r²SCAN predicts that MnCoSi (Cm) (remark: not the ground state; doubtful) has a volume per atom of 10.7 A^3/atom. In the lab, MnCoSi (Pnma) shows a volume of 12.27 Å³/atom (diffraction). HSE06 predicts that ordered Hf0.5Ti0.5Nb0.5Ta0.5C2 (#2) has a volume per atom of 11.1 A^3/atom. HSE06 gives TlSe-type In0.5Ga0.5Se (under 1 GPa pressure) a volume per atom of 25.5 A^3/atom. rev-vdW-DF2 predicts that Hf3S5Te (P3m1) (+1.2% biaxial strain in the (0001) plane) has a volume per atom of 23.6 A^3/atom. HSE06 predicts that strontium lanthanum niobium oxide (Sr2LaNbO6) (#12) has a volume per atom of 15.1 A^3/atom. GGA-PBEsol predicts that R-niobia has a volume per atom of 13.9 A^3/atom. In the lab, it shows a volume of 14.64 Å³/atom (diffraction). r²SCAN gives Ge6Se5 (C2/m) a volume per atom of 22.7 A^3/atom. GGA-PBEsol gives MgHg2Te3 (P-3m1) a volume per atom of 26.9 A^3/atom. r²SCAN predicts that Rb2Pt4SeS5 (Cm) has a volume per atom of 24.9 A^3/atom. MACE-MPA-0 (machine-learned potential) predicts that FeMnCo2Ni8 (P-31m) has a volume per atom of 11.2 A^3/atom. PET-OMat-S (machine-learned potential) predicts that Au8Ag (I4/mmm) has a volume per atom of 18.0 A^3/atom. optPBE-vdW predicts that intermetallic ZrOsCoGa (#216) has a volume per atom of 15.2 A^3/atom.